TiRu2Al (space group P4/mmm) was studied in PET-OMat-S (machine-learned potential), where its V/N equals 14.1 A^3/atom.

rock-salt lithium bromide (space group Fm-3m, #225) was studied in r2SCAN+rVV10, where its V/N equals 20.1 A^3/atom. In experiments on it, the volume is 20.81 Å³/atom (diffraction).